Simulation summary

| formula | symmetry | functional | remark | result | observed |
|---|---|---|---|---|---|
| BiGaTeO6 | P-31c | hybrid DFT (HSE06) | - | theoretical Eg^dir 3.94 eV; theoretical Eg (with SOC) 3.07 eV; theoretical spin-orbit-corrected direct band-gap energy 3.34 eV | BiGaTeO6 (P312): band gap 3.49 eV (298 K, UV-vis diffuse reflectance) |
| C12H14N2O3S3 | P-1 | hybrid DFT (HSE06) | - | theoretical Eg^dir 3.46 eV; theoretical Eg (with SOC) 3.40 eV | - |
| orthorhombic Sc3Co2Si2 | Pbcm, no. 57 | DFT (r2SCAN) | - | average volume per atom 16 A^3/atom | - |
| orthorhombic Zr2IrZn | Amm2, no. 38 | DFT (r2SCAN) | - | λ at the reflectance dip 400 nm; dip reflectivity R_dip 47 % | - |
| Sc6Cu5Al | Cmmm | DFT (r2SCAN) | metallic, and in good metals electrons carry most of the heat | K/G 2.17; longitudinal sound velocity 5.52 km/s; transverse sound velocity 2.95 km/s; average acoustic velocity 3.29 km/s; θ_Debye 378 K; theoretical minimum κL 0.95 W/m·K | - |
| orthorhombic SrCaAgZn | Amm2, no. 38 | DFT (r2SCAN) | - | resistivity × MFP, worst axis 24.3 ×10⁻¹⁶ Ω m² | - |
| monoclinic K2Na3OsO6 | C2/m, no. 12 | DFT (r2SCAN) | - | cohesive energy with SOC 4.03 eV atom⁻¹ | - |
| trigonal MnAuSn2 | P-3m1, no. 164 | DFT (r2SCAN) | - | Mn-3d N(EF) per eV per Mn atom 0.36; Au-5d N(EF) per eV per Au atom 0.095; Sn-5s N(EF) per eV per Sn atom 0.071; Sn-5p N(EF) per eV per Sn atom 0.35 | - |
| monoclinic C8H6N2O3 | P21/c, no. 14 | hybrid DFT (HSE06) | - | theoretical E_gap 2.8 eV | - |
| monoclinic PbFe2Cl6 | C2/c, no. 15 | r²SCAN+U+rVV10 | - | mean energy of the filled chlorine 3p states measured from the valence band edge -2.59 eV | - |
| orthorhombic MnCoB2 | Pmn21, no. 31 | DFT (r2SCAN) | - | second-order elastic constant C11 484 GPa; second-order elastic constant C12 199 GPa; second-order elastic constant C13 197 GPa; second-order elastic constant C22 384 GPa; second-order elastic constant C23 135 GPa; second-order elastic constant C33 433 GPa | - |
| tetragonal PdCu4Zn15 | P4/mmm, no. 123 | DFT (r2SCAN) | - | first-neighbor distance r(Cu–Zn) 2.63 Å; dNN(Zn–Zn) 2.64 Å; first-neighbor distance r(Pd–Zn) 2.66 Å | - |
| tetragonal Ca6AgIn | I4/mmm, no. 139 | DFT (r2SCAN) | metallic, and in good metals electrons carry most of the heat | K/G 1.70; longitudinal sound velocity 3.96 km/s; transverse sound velocity 2.28 km/s; average acoustic velocity 2.53 km/s; θ_Debye 230 K; theoretical minimum κL 0.44 W/m·K | - |
| K2SnCl4F2 | C2/m | r²SCAN+rVV10 | - | number of electrons in occupied 3p states per Cl atom 5.5; mean energy of the filled chlorine 3p states measured from the valence band edge -1.32 eV; number of electrons in occupied 2p states per F atom 5.6; mean energy of the filled fluorine 2p states measured from the valence band edge -2.76 eV | - |
| triclinic HgPSeS2 | P-1, no. 2 | r²SCAN + SOC | - | magnitude of the valence-band spin splitting 0.00 meV; spin-splitting coefficient αVB 0.00 eV Å; SOC-induced conduction-band spin splitting 0.00 meV; linear spin-splitting coefficient of the conduction band 0.00 eV Å | - |
| monoclinic Ca3ZnCoO6 | C2/c, no. 15 | r²SCAN+U | - | modulus of the cobalt nuclear quadrupole coupling e²Qq/h 147 MHz; highest Co NQR frequency 30.4 MHz | - |